Computed values

## Mg4YNbO8 [I-4]
PBE results
computed band gap: 3.13 eV

## barium zirconium tin oxide (Ba4Zr3SnO12) [P4/mmm, No. 123], under biaxial strain of +2% in the (001) plane
PBEsol results
energy relative to the unstrained cell: 11.83 meV/atom
mean in-plane stress, positive in tension: 6.284 GPa

## yttrium ruthenium phosphide (YRu2P2) [I4/mmm, No. 139], uniaxial strain ∥ [001]: +1%
PBEsol results
volume: 15.3 Å³/atom

## Ba3SnTi2O9 [P4/mmm], -1% biaxial strain in the (100) plane
r²SCAN+D3(BJ)-ATM results
computed smallest direct gap: 2.388 eV

## cadmium aluminum gallium sulfide (Cd2Al3GaS8) [C2, No. 5], under biaxial strain of +3% in the (010) plane
PBEsol results
volume: 22.5 Å³/atom

## scandium bismuth iron oxide (ScBi2FeO6) [R3, No. 146], under biaxial strain of +2% in the (0001) plane
mBJ results
largest spin moment on one atom: 4.116 μB

## SnPtS2Se2, sheet, +1% uniaxial strain in its plane, at right angles to a shortest lattice vector
r2SCAN results
lattice constant a: 3.682 Å
lattice constant b: 6.432 Å
mean distance to the nearest neighbour: 2.479 Å
height between the outermost atoms: 2.884 Å
shortest distance from Se to its first shell of neighbours: 2.502 Å
longest distance from Se to its first shell of neighbours: 2.694 Å

## 2H-AlN, uniaxial strain ∥ [0001]: +0.8%
PBE results
hole mass (harmonic mean over directions): 0.689 m_e
energy relative to the unstrained cell: 0.561 meV/atom
uniaxial stress, positive in tension: 2.537 GPa

## lead titanium ruthenium oxide (Pb2TiRuO6) [I4/m, No. 87]
PBE+rVV10L results
volume: 12.3 Å³/atom

## Ru2CuAl6 intermetallic [C2/m, No. 12], pressure: 5 GPa
optB88-vdW results
volume: 13.8 Å³/atom

## NaBiS2 [R-3m]
PBEsol results
volume: 23.5 Å³/atom

## hafnium zirconium titanium nitride (HfZr3TiN5) [Cm, No. 8]
PBEsol results
shortest distance from N to its first shell of neighbours: 2.165 Å
longest distance from N to its first shell of neighbours: 2.330 Å

## InGaZnO4 [Imma], started as Imma (form 1)
MACE-MPA-0 (machine-learned potential) results
volume: 12.0 Å³/atom

## aluminum gallium nitride (AlGa2N3) [Cmc21, No. 36], uniaxial ε_[010] = +3.6%, ε⊥ = 0
PBEsol results
energy relative to the unstrained cell: 15.08 meV/atom
uniaxial stress, positive in tension: 12.05 GPa

## Nb2Mo5 intermetallic [Fmmm, No. 69], uniaxial strain ∥ [100]: +1%
PBE results
density of states within about 0.2 eV of the Fermi level: 0.536 states/eV per atom

## AlAs4BGa2 [Pm, No. 6], uniaxial strain ∥ [100]: -0.75%
PBEsol0 results
computed band gap: 1.84 eV

## AsGa2P [Cm, No. 8], under biaxial strain of +3% in the (001) plane
PET-OMAD-S (machine-learned potential) results
volume: 22.1 Å³/atom

## cadmium manganese telluride (CdMnTe2) [Pmmm, No. 47]
PBE results
remark: doubtful: it includes the strain energy of another functional's geometry
energy of formation: -0.13 eV/atom

## CuIn2 intermetallic [P-3m1, No. 164], pressure: 2 GPa
PET-MAD-S 1.6 (machine-learned potential) results
volume: 19.6 Å³/atom

## Hf2ZrS2Se4, sheet, +2.25% uniaxial strain in its plane, at right angles to a shortest lattice vector, other dimensions held
LDA results
remark: doubtful
mean electron mass: 0.41 m_e

## vanadium tungsten molybdenum sulfide (V2WMoS8) [P-6m2, No. 187], (0001) biaxial strain, ε∥ = +1.5%, ε⊥ = 0
rev-vdW-DF2 results
density of states within about 0.4 eV of the Fermi level: 0.309 states/eV per atom
spin polarisation near the Fermi level: -19.59 %
largest spin moment on one atom: 0.695 μB
energy relative to the unstrained cell: 5.809 meV/atom
mean in-plane stress, positive in tension: 3.650 GPa

## MoO6Te, sheet
PBEsol results
remark: doubtful
ionization energy: 8.01 eV

## TiCo intermetallic [Pm-3m, No. 221], under biaxial strain of -1.5% in the (001) plane
LDA results
remark: not the ground state; doubtful
net moment: 0.00 μB/atom

## Sb2Te3 [Pnma]
PBE+D3(BJ) results
shear modulus (Hill average): 11.62 GPa
Young's modulus (Hill average): 30.66 GPa
Poisson's ratio (Hill average): 0.319
measured: Sb2Te3 (R-3m): shear modulus = 18 GPa (polycrystal, 300 K, resonant ultrasound), Young's modulus = 45 GPa (polycrystal, 300 K, resonant ultrasound)

## O5SbTa [Amm2, No. 38]
LDA results
mean electron mass: 0.48 m_e

## Ru4Ir3 [P3m1], at 3 GPa
PBEsol results
volume: 13.5 Å³/atom

## Cd2SeTe [R3m, No. 160], under biaxial strain of -1% in the (0001) plane
PBE+D3(BJ) results
energy relative to the unstrained cell: 1.431 meV/atom
mean in-plane stress, positive in tension: -0.727 GPa

## beta-N4Si3, under biaxial strain of -1.5% in the (0001) plane
PBE results
volume: 10.4 Å³/atom
measured: unstrained N4Si3 (P63/m): volume = 10.40 Å³/atom (295 K, diffraction)

## cesium cadmium fluoride (CsCdF3) [Pm-3m, No. 221], cell parameters taken from CsMgF3
LDA+U results
computed band gap: 3.45 eV

## CdSnSi2O6 [C2/c], +2.4% biaxial strain in the (001) plane
SevenNet-l3i5 (machine-learned potential) results
volume: 13.8 Å³/atom

## Ca2Se3Sn2Te3 [Cm, No. 8]
vdW-DF-cx results
density of states within about 0.2 eV of the Fermi level: 0.195 states/eV per atom

## rock-salt OSr [Fm-3m, No. 225]
PBE results
shear modulus (Hill average): 63.35 GPa
Young's modulus (Hill average): 155.1 GPa
elastic constant C11: 185.2 GPa
elastic constant C12: 48.12 GPa
elastic constant C44: 60.10 GPa
measured: shear modulus = 58.72 GPa (rock salt, single crystal, 300 K, Hill average from single-crystal constants, ultrasonic pulse), Young's modulus = 142.3 GPa (300 K, Hill average of single-crystal elastic constants), C11 = 175.47 GPa (rock salt, 298 K), C12 = 42 GPa (single crystal, 200 K), C44 = 58 GPa